Calculated properties

bcc Fe (space group Im-3m), (111) surface, 7.2 Å film by PBE+rVV10L => theoretical band gap 0.00 eV [measured: bulk Fe (Im-3m): band gap 0 eV (a metal, no gap)]
ZrN (space group #139), ε_biaxial = -3%, strain plane (001) by LDA => density of states within about 0.4 eV of the Fermi level 0.306 states/eV per atom
A15 IrNb3, neutral Nb_Ir, 32-atom supercell, Nb-rich conditions by SCAN (remark: doubtful: it includes the strain energy of another functional's geometry) => formation energy 0.27 eV
Ge-I (111), 9.9 Å slab, dangling bonds saturated with H by PBEsol => ionization potential 4.47 eV
rock-salt CdS (space group Fm-3m), (110) surface, 5.7 Å film by PET-OMAD-S (machine-learned potential) => surface energy 0.81 J/m2
TiLaGe2 (001) (space group #63), 4.1 Å thick by PBE => work function 3.09 eV
Mo2SSe3 (space group Cm), sheet, 1 layer by PBE+D3(BJ) => theoretical smallest direct gap 1.573 eV
SiGeO4 (space group #30) by SevenNet-0+D3(BJ) (machine-learned potential) => formation energy -2.20 eV/atom
ZnCuSSe (11-20) (space group #156), 5.7 Å thick by PBEsol => work function 5.66 eV
Al4Sr (100) (space group #139), 6.6 Å thick by LDA => theoretical band gap 0.00 eV
B2 RuSi (110), 6.2 Å thick by PET-OMat-S (machine-learned potential) => surface energy 1.60 J/m2
KI, (001) surface slab, t ≈ 11 Å, outermost K atoms replaced with Na by HSE06@PBE => ionization potential 6.78 eV
GaIn4P2As3 (100) (space group #44), 6.4 Å thick by PET-MAD-S 1.6 (machine-learned potential) => surface energy 0.69 J/m2
In2Sc3N5 (space group #71) by PBEsol (remark: doubtful) => static dielectric constant 45.3
chalcopyrite InAgSe2 (110) (space group #122), 8.8 Å thick by PBE => theoretical band gap 1.01 eV [measured: bulk InAgSe2 (I-42d): band gap 1.18 eV]
Pt2Si (space group #157), neutral Si_Pt (4-fold site), 27-atom supercell, Pt-rich conditions by PBE (remark: doubtful: it includes the strain energy of another functional's geometry) => formation energy 4.13 eV
OsRuFe6C8 (space group R3) by r²SCAN (remark: doubtful: it includes the strain energy of another functional's geometry) => energy of mixing from RuFe3C4 and OsFe3C4 in the R3 structure -0.061 meV/atom
Ge6Si (space group #12), Bi_Ge (site 4 of 6), site fraction 1/36 by r²SCAN => lattice constant a 6.978 Å, lattice constant b 4.018 Å, lattice constant c 23.00 Å, mean distance from the doped site to its 4 nearest neighbours 2.695 Å, change in volume per atom 2.372 %
Cs2HF (space group #166) by PBEsol => formation energy -1.43 eV/atom
AlGa2In2As5 (space group #160) by PET-MAD-S 1.6 (machine-learned potential) => shear modulus (Hill average) 32.96 GPa, Young's modulus (Hill average) 83.74 GPa, elastic constant C11 109.0 GPa, elastic constant C12 38.95 GPa, elastic constant C13 31.29 GPa, elastic constant C33 125.8 GPa
Ta2O5 (space group Pmmn), (010) surface, 13.1 Å film by HSE06@PBE => electron affinity 3.91 eV [measured: Ta2O5 (phase not stated): electron affinity 3.2 eV]
TiO2 (space group Imma), Er substituting for Ti, under +3% of biaxial strain in the (100) plane, 1 in 10 by PBEsol => lattice constant a 3.749 Å, lattice constant b 3.886 Å, lattice constant c 9.839 Å, mean distance from the doped site to its 6 nearest neighbours 2.125 Å, change in volume per atom 2.026 %
SnGe (space group #156), Sc_Sn (site 1 of 4), with 6.25% scandium by SCAN => theoretical gap between filled and empty levels 0.000 eV
Cu2SeTe (space group Pmm2), In substituting for Cu (8-fold site), 1 in 16 by r²SCAN => density of states within about 0.4 eV of the Fermi level 0.360 states/eV per atom
beta-Cu2HgI4 (space group I-42m), (101) surface, 16.7 Å film by PBE => theoretical smallest direct gap 0.850 eV [measured: Cu2HgI4 (I-42m): band gap 1.96 eV (film, optical measurement)]
NbC (space group P63/mmc), (0001) surface, 6.7 Å film by PBE => theoretical band gap 0.00 eV [measured: bulk NbC (Fm-3m): band gap 0 eV (a metal, no gap)]
AgLaO2 (space group #194), neutral Vac_Ag, 32-atom simulation cell by r2SCAN+D4 (remark: doubtful: the moment doesn't fit the electron count, so bands are partly filled on this k-mesh) => theoretical widest gap near the Fermi level 3.387 eV, theoretical gap between filled and empty levels 0.000 eV
In2Ba3O6 (space group #139), F_O (next to 1 In), with 8.33% fluorine by PBEsol (remark: doubtful) => net spin moment of the cell 0.109 μB, largest spin moment on one atom 0.014 μB
HfBaS3 (space group #140), neutral Vac_Hf, 30-atom simulation cell by PBEsol (remark: doubtful) => net spin moment of the cell 0.260 μB, largest spin moment on one atom 0.036 μB
SnMg2SiN4 (space group #40), neutral Si_Sn, 32-atom simulation cell by PBEsol => mean outward shift of the defect site's first shell of neighbours -0.265 Å, largest shift of a host atom 0.302 Å
Ge5Si (space group #8) by PBEsol => lattice constant a 6.907 Å, lattice constant b 11.97 Å, lattice constant c 3.993 Å
PtSeTe (space group P3m1), (11-20) surface, 3.9 Å film by PBEsol => theoretical smallest direct gap 0.827 eV